Task: estimate the HSE06 result for cadmium indium sulfide in I4̄2m (lattice parameters set to CdIn₂Se₄ values).
Answer: theoretical bandgap energy 2.19 eV
Experimentally, unstrained CdIn2S4 (Fd-3m) has a band gap of 2.35 eV (single crystal, room-temperature optical absorption).

Q: What does r2SCAN give for ScSnIO6 in P312 (+1.2% biaxial strain in the (0001) plane)?
A: The lattice constant a is 5.424 angstrom, the unit cell dimension c is 5.068 angstrom, the crystal density is 4.971 g/cm³, the average nearest-neighbor distance is 1.992 angstrom, the shortest O–neighbor distance in the first coordination shell is 1.898 angstrom and the largest O–ligand distance in the first coordination shell is 2.125 angstrom.

Q: What does HISS give for VRh₇ intermetallic in Fm3̄m?
A: The V/N is 13.2 Å³ per atom.

Q: What does r2SCAN give for AuCu5 in P-62m?
A: The V/N is 12.6 Å³ per atom.

Q: What does PBEsol give for TiPdAl intermetallic in P6̄2m (remark: without LO-TO splitting)?
A: The maximum zone-center phonon frequency (no LO-TO splitting) is 330 1/cm.

Task: estimate the r2SCAN result for the calcium zirconium oxide Ca₆ZrO₈ in Fm3̄m.
Answer: lowest Γ-point phonon frequency excluding acoustic modes (imaginary reported as negative) 120.3 1/cm, Tr(κL)/3 at room temperature 7.620 W m⁻¹ K⁻¹ and average lattice thermal conductivity of the isotopically pure crystal at room temperature 7.701 W m⁻¹ K⁻¹

Task: estimate the PBEsol result for the indium gallium aluminum nitride InGaAlN₃ in Cm.
Answer: V/N 12.3 Å³ per atom

Q: What does PET-OMat-S (machine-learned potential) give for Al5 In1 N4 Sb2 in R3 (remark: without LO-TO splitting)?
A: The maximum zone-center phonon frequency (no LO-TO splitting) is 776 1/cm.

Q: What does LDA give for the zirconium tungsten germanide ZrW₃Ge₂ in I4mm?
A: The density of states within about 0.2 eV of the Fermi energy is 0.433 states/eV per atom.

Q: What does r2SCAN give for ordered Pt₄Sn₀.₅Ge₀.₅ in C2/m?
A: The density of states within about 0.2 eV of the Fermi energy is 0.469 states/eV per atom.

Q: What does PBEsol give for Se2 Sn1 Te2 Zr1 in C2/m?
A: The E_form is -0.64 eV per atom.

Task: estimate the HSE06 result for Ag1 Ca1 La1 Se1 Te2 in Cmcm.
Answer: theoretical minimum direct band gap 1.752 eV

Q: What does r2SCAN give for SrAu2GaSn in Imm2?
A: The lowest Γ-point phonon frequency excluding acoustic modes (imaginary reported as negative) is 38.40 1/cm.

Q: What does OFR2 give for the scandium indium lead chloride ScInPbCl₆ in P312 (remark: doubtful)?
A: The mh* (harmonic average over directions) is 1.901 m_e.

Q: What does PBEsol0 give for ordered In₀.₂₅Ga₀.₇₅N in R3m?
A: The theoretical minimum direct band gap is 2.499 eV.
Experimentally, In0.25Ga0.75N (alloy, wurtzite, P63mc) has a band gap of 2.71 eV (film, spectroscopic ellipsometry).

Q: What does SevenNet-0 (machine-learned potential) give for TiWRuAl3 in Amm2 (remark: without LO-TO splitting)?
A: The maximum zone-center phonon frequency (no LO-TO splitting) is 304 1/cm.